Calculated properties

BaS2 (I4/mcm) by DFT-HSE06 -> calculated band-gap energy 2.4 eV; vs measured: BaS2 (C2/c): band gap = 2.72 eV (nanostructure, diffuse reflectance)
monoclinic Sb4S4I3Cl (Cm), on the lattice of Sb4Se4I3Cl by rVV10 -> calculated band-gap energy 0.9 eV
rhombohedral LaZrAs2 (R-3m) by rev-vdW-DF2 -> atomic volume 24 Å³ per atom
W3MoSe2Te6 (P3m1), +2.4% uniaxial strain along [1-100], other dimensions held by DFT-PBEsol -> calculated direct band gap 0.259 eV
tetragonal Zr2CuAs4 (P-4m2), -1.5% biaxial strain in the (001) plane by DFT-PBEsol (remark: without LO-TO splitting) -> highest-frequency Γ mode without LO–TO splitting 249 cm-1
tetragonal Nb3V3C5N (P4/mmm) by mTASK -> DOS within ~0.4 eV of EF 0.521 states/eV per atom
BaCaMg4Sb2Bi2 (Cm) by WC (remark: doubtful: it includes the strain energy of another functional's geometry) -> formation energy -0.7 eV/atom
tetragonal NiPt5Fe2 (I4/mmm) by WC -> DOS within ~0.2 eV of EF 1.045 states/eV per atom, spin polarization near the Fermi level -50.26 %, largest atomic spin magnetic moment 3.199 μ_B
tetragonal NaGaGeO4 (I-4) by SevenNet-l3i5 (machine-learned potential) -> K0 50 GPa
tetragonal V3S2 (I4/mmm), at 3 GPa by HSE06+D3(BJ) (remark: without LO-TO splitting) -> highest-frequency Γ mode without LO–TO splitting 446 cm-1
tetragonal Rb6Au4BrCl (I4/mmm), on the lattice of Cs6Au4BrCl by DFT-PBEsol (remark: doubtful) -> average high-frequency dielectric constant 4.334, long-wavelength index of refraction (isotropic average) 2.082
trigonal Mg2CdO3 (P-3m1), +1.6% biaxial strain in the (10-10) plane by DFT-r2SCAN -> lowest ω_opt(Γ) (< 0 if imaginary) 122.1 cm-1, mean phonon thermal conductivity κph at a temperature of 300 K 8.617 W/m-K, lattice thermal conductivity perpendicular to the c axis at 300 K 9.673 W/m-K, directionally averaged lattice thermal conductivity at 300 K without isotope scattering 8.849 W/m-K
orthorhombic LaIrPt (Imma) by SevenNet-l3i5 (machine-learned potential) -> K0 154 GPa
SrCaSb4 (P-1), +1% biaxial strain in the (001) plane, other dimensions held by DFT-PBEsol -> DOS within ~0.4 eV of EF 0.310 states/eV per atom, elastic strain energy 1.680 meV atom⁻¹, half-trace of the in-plane stress tensor (compression negative) 0.969 GPa
wurtzite CdSe (P63mc), -0.5% biaxial strain in the (0001) plane by WC -> calculated direct band gap 0.507 eV; vs measured: unstrained CdSe (hexagonal, P63mc): band gap = 1.7 eV
B2AsSb (R3m), +0.8% biaxial strain in the (0001) plane by DFT-HSE06 -> calculated direct band gap 1.978 eV
monoclinic Sb2Te3 (P21/m) by r²SCAN+rVV10 -> formation energy -0.1 eV/atom; vs measured: Sb2Te3 (rhombohedral, R-3m): formation enthalpy = -0.117 eV/atom (298 K)
trigonal Mg4CdZnO6 (P-3m1), -1.6% uniaxial strain along [0001] by M06-HF -> calculated direct band gap 11.79 eV
tetragonal Ni4Se3O (I-42m) by DFT-r2SCAN -> formation energy -0.3 eV/atom
NaH3N3C3O3Cl (R3m), -1.5% biaxial strain in the (0001) plane by DFT-r2SCAN -> elastic strain energy 1.238 meV atom⁻¹, half-trace of the in-plane stress tensor (compression negative) -0.993 GPa
Al2AsPSe8 (C2) by rVV10 -> atomic volume 27 Å³ per atom
monoclinic Sn4S6TeSe (Pm) by r²SCAN+D3(BJ) -> atomic volume 25 Å³ per atom
tetragonal Ni2CuAl (I-4m2) by DFT-PBEsol -> DOS within ~0.2 eV of EF 0.518 states/eV per atom, mean carrier speed at the Fermi energy 4.691 10⁵ m/s, G_VRH 72.72 GPa, VRH-averaged elastic modulus E 193.0 GPa, C11 237.8 GPa, C12 158.3 GPa
CaZn2Si (R-3m) by PET-MAD-S 1.6 (machine-learned potential) -> K0 52 GPa